Computed values

crystal  space group  case  expt.  functional  calculated VBM–CBM gap [eV]
cubic ordered K₁.₇₅Na₀.₂₅O  P-43m  -  -  DFT (PBE)  1.65
hexagonal lanthanum sesquioxide  -  uniaxial strain ∥ [11-20]: +1%  unstrained La2O3 (P-3m1): band gap 5.5 eV (optical edge)  SCAN  4.21
cubic gallium monophosphide  -  at p = 2 GPa  GaP (zincblende, F-43m) at ambient pressure: band gap 2.25 eV (300 K)  GW (G₀W₀@PBEsol)  2.02
rhombohedral NaSe₂Y  R-3m  -  -  HSE06@PBE  2.76